Computed values

Calculations on CuGe₂HfPd in I4̄m2 with DFT (r2SCAN) yield a cell length a of 3.840 Å, a unit-cell edge length c of 10.80 Å, a calculated density of 10.29 g cm⁻³ and a nearest-neighbor distance averaged over all atoms of 2.520 Å.
With DFT (r2SCAN), we obtain for BaPtZn in P6₃/mmc a cell length a of 4.434 Å, a unit-cell edge length c of 9.187 Å, a calculated density of 8.446 g cm⁻³, a nearest-neighbor distance averaged over all atoms of 2.853 Å, a shortest bond length from Pt to its first coordination sphere of 2.560 Å and a maximum distance from Pt to its first-shell neighbors of 2.560 Å.
Measurements on In2O5Sr2 (Ima2) find a = 15.84, b = 6.049, c = 5.81 Å (diffraction, on the paper's own axes). Calculations on brownmillerite In₂O₅Sr₂ in Ima2 (-1.6% [100] uniaxial strain) with DFT (r2SCAN) yield a cell length a of 15.61 Å, a b-axis lattice constant of 6.104 Å, a unit-cell edge length c of 5.863 Å, a calculated density of 5.766 g cm⁻³, a nearest-neighbor distance averaged over all atoms of 2.163 Å and a shortest bond length from O to its first coordination sphere of 2.021 Å.
Calculations on In₃SbSe₂ in Immm (under 0.5 GPa pressure) with DFT (r2SCAN) yield a cell length a of 4.175 Å, a b-axis lattice constant of 5.921 Å, a unit-cell edge length c of 12.59 Å, a calculated density of 6.662 g cm⁻³, a nearest-neighbor distance averaged over all atoms of 2.892 Å and an average nearest-neighbor distance at the 6-coordinate Se site of 2.954 Å.
With DFT (r2SCAN), we obtain for BeS₄Zn₃ in R3m a cell length a of 3.722 Å, a unit-cell edge length c of 36.59 Å, a calculated density of 3.783 g cm⁻³, a nearest-neighbor distance averaged over all atoms of 2.245 Å, a shortest bond length from Zn to its first coordination sphere of 2.305 Å and a maximum distance from Zn to its first-shell neighbors of 2.328 Å.
In the lab, Ag3Sb (Pmmn) shows a = 4.85, b = 5.99, c = 5.24 Å (diffraction, on the paper's own axes). In the lab, Ag3Sb (dyscrasite, Pmm2) shows a density of 9.74 g/cm³. Calculations on Ag₃Sb in Pmmn with DFT (r2SCAN) yield a cell length a of 4.885 Å, a b-axis lattice constant of 5.989 Å, a unit-cell edge length c of 5.324 Å, a calculated density of 9.498 g cm⁻³, a nearest-neighbor distance averaged over all atoms of 2.954 Å and a mean bond length at the Sb site for 12-fold coordination of 3.031 Å.
Measurements on unstrained MgCu2SiS4 (orthorhombic, Pmn21) find a density of 3.392 g/cm³ (from X-ray cell). With DFT (r2SCAN), we obtain for MgCu2SiS4 in I-42m (+1.5% biaxial strain in the (001) plane) a cell length a of 5.472 Å, a unit-cell edge length c of 10.03 Å, a calculated density of 3.403 g cm⁻³, a nearest-neighbor distance averaged over all atoms of 2.229 Å, a shortest bond length from Cu to its first coordination sphere of 2.307 Å and a maximum distance from Cu to its first-shell neighbors of 2.307 Å.
As measured, ZnS (phase not stated) has a density of 4100 kg/m³, or 4.1 g/cm³ (Ag-activated scintillator). With hybrid DFT (HSE06), we obtain for zinc sulfide (ZnS) in P3m1 a cell length a of 3.836 Å, a unit-cell edge length c of 31.34 Å, a calculated density of 4.053 g cm⁻³, a nearest-neighbor distance averaged over all atoms of 2.349 Å, a shortest bond length from Zn to its first coordination sphere of 2.348 Å and a maximum distance from Zn to its first-shell neighbors of 2.353 Å.
With DFT (r2SCAN), we obtain for GaHf₂N in R3m (under 10 GPa pressure) a cell length a of 3.135 Å, a unit-cell edge length c of 20.63 Å, a calculated density of 12.51 g cm⁻³, a nearest-neighbor distance averaged over all atoms of 2.358 Å, a shortest bond length from Hf to its first coordination sphere of 2.194 Å and a maximum distance from Hf to its first-shell neighbors of 2.225 Å.
With DFT (r2SCAN), we obtain for FeGaInMn in Pmmm (ε_biax = -1% in the (010) plane) a cell length a of 3.864 Å, a b-axis lattice constant of 3.921 Å, a unit-cell edge length c of 4.051 Å, a calculated density of 7.989 g cm⁻³, a nearest-neighbor distance averaged over all atoms of 2.753 Å and a shortest bond length from In to its first coordination sphere of 2.753 Å.
As measured, As2Te3 (monoclinic, C2/m) has a density of 6 g/cm³ (single crystal, 293 K). Calculations on As2Te3 in C2/m with r2SCAN+D3(BJ) yield a cell length a of 7.002 Å, a b-axis lattice constant of 4.036 Å, a unit-cell edge length c of 10.25 Å, a calculated density of 6.266 g cm⁻³, a nearest-neighbor distance averaged over all atoms of 2.850 Å and a mean bond length at the As site for 6-fold coordination of 2.896 Å.
In experiments on unstrained Au2Nb3 (I4/mmm), a = 3.38, c = 15.18 Å (diffraction). Calculations on Au₂Nb₃ in I4/mmm (ε_biax = +2.4% in the (001) plane) with DFT (r2SCAN) yield a cell length a of 3.483 Å, a unit-cell edge length c of 14.96 Å, a calculated density of 12.30 g cm⁻³, a nearest-neighbor distance averaged over all atoms of 2.877 Å, a shortest bond length from Nb to its first coordination sphere of 2.874 Å and a maximum distance from Nb to its first-shell neighbors of 3.483 Å.
Calculations on Hf3Se4Te2 in C2/m with rVV10 yield a cell length a of 14.73 Å, a b-axis lattice constant of 3.871 Å, a unit-cell edge length c of 9.190 Å, a calculated density of 7.302 g cm⁻³, a nearest-neighbor distance averaged over all atoms of 2.750 Å and a lattice angle β of the conventional cell of 106.2 deg.
When SiS2 (I-42d) is measured, a = 5.42, c = 8.718 Å (diffraction). When SiS2 (Ibam) is measured, the density is 2020 kg/m³ (298 K). With DFT (r2SCAN), we obtain for tetragonal silicon disulfide a cell length a of 5.544 Å, a unit-cell edge length c of 8.695 Å, a calculated density of 2.292 g cm⁻³, a nearest-neighbor distance averaged over all atoms of 2.136 Å, a shortest bond length from S to its first coordination sphere of 2.136 Å and a maximum distance from S to its first-shell neighbors of 2.136 Å.
Calculations on Pt2Ag5 in C2/m with DFT (r2SCAN) yield a cell length a of 9.125 Å, a b-axis lattice constant of 4.075 Å, a unit-cell edge length c of 6.287 Å, a calculated density of 13.30 g cm⁻³, a nearest-neighbor distance averaged over all atoms of 2.816 Å and a lattice angle β of the conventional cell of 96.83 deg.
With DFT (PBEsol), we obtain for Mo₂N₄NbRu in P3m1 a cell length a of 2.873 Å, a unit-cell edge length c of 11.20 Å, a calculated density of 9.166 g cm⁻³ and a nearest-neighbor distance averaged over all atoms of 2.125 Å.
Calculations on In₇N₃Sb₄ in R3 (under 6 GPa pressure) with DFT (r2SCAN) yield a cell length a of 10.58 Å, a unit-cell edge length c of 9.912 Å, a calculated density of 6.906 g cm⁻³, a nearest-neighbor distance averaged over all atoms of 2.362 Å, a shortest bond length from Sb to its first coordination sphere of 2.717 Å and a maximum distance from Sb to its first-shell neighbors of 2.793 Å.
With DFT (r2SCAN), we obtain for Al₅P₄Sb in I4̄ a cell length a of 8.858 Å, a unit-cell edge length c of 5.610 Å, a calculated density of 2.871 g cm⁻³, a nearest-neighbor distance averaged over all atoms of 2.399 Å, a shortest bond length from Sb to its first coordination sphere of 2.619 Å and a maximum distance from Sb to its first-shell neighbors of 2.619 Å.
With DFT (r2SCAN), we obtain for Ir₃V₂ in Immm (under 12 GPa pressure) a cell length a of 2.687 Å, a b-axis lattice constant of 3.619 Å, a calculated density of 16.93 g cm⁻³, a nearest-neighbor distance averaged over all atoms of 2.597 Å and an average nearest-neighbor distance at the 12-coordinate Ir site of 2.664 Å.
Calculations on LiNbTe2 in P63/mmc with hybrid DFT (HSE06) yield a cell length a of 3.746 Å, a unit-cell edge length c of 14.74 Å, a calculated density of 6.585 g cm⁻³ and a nearest-neighbor distance averaged over all atoms of 2.818 Å.
Calculations on Al4P2AsSb in R3m with DFT (r2SCAN) yield a cell length a of 4.025 Å, a unit-cell edge length c of 39.61 Å, a calculated density of 3.285 g cm⁻³, a nearest-neighbor distance averaged over all atoms of 2.425 Å, a shortest bond length from Sb to its first coordination sphere of 2.566 Å and a maximum distance from Sb to its first-shell neighbors of 2.656 Å.
Calculations on Al₃AsSb₂ in P3m1 (ε_biax = -0.8% in the (0001) plane) with DFT (r2SCAN) yield a cell length a of 4.221 Å, a unit-cell edge length c of 10.47 Å, a calculated density of 4.103 g cm⁻³, a nearest-neighbor distance averaged over all atoms of 2.558 Å, a shortest bond length from Sb to its first coordination sphere of 2.623 Å and a maximum distance from Sb to its first-shell neighbors of 2.669 Å.
With DFT (r2SCAN), we obtain for AsGaIn₃P₃ in Cm a cell length a of 13.69 Å, a b-axis lattice constant of 4.125 Å, a unit-cell edge length c of 7.168 Å, a calculated density of 4.846 g cm⁻³, a nearest-neighbor distance averaged over all atoms of 2.478 Å and a lattice angle β of the conventional cell of 99.87 deg.
Calculations on AlGaMgS₂SeTe in P1 (ε_biax = -0.8% in the (001) plane) with DFT (r2SCAN) yield a cell length a of 5.629 Å, a b-axis lattice constant of 5.882 Å, a unit-cell edge length c of 6.604 Å, a calculated density of 3.656 g cm⁻³, a nearest-neighbor distance averaged over all atoms of 2.367 Å and a shortest bond length from S to its first coordination sphere of 2.268 Å.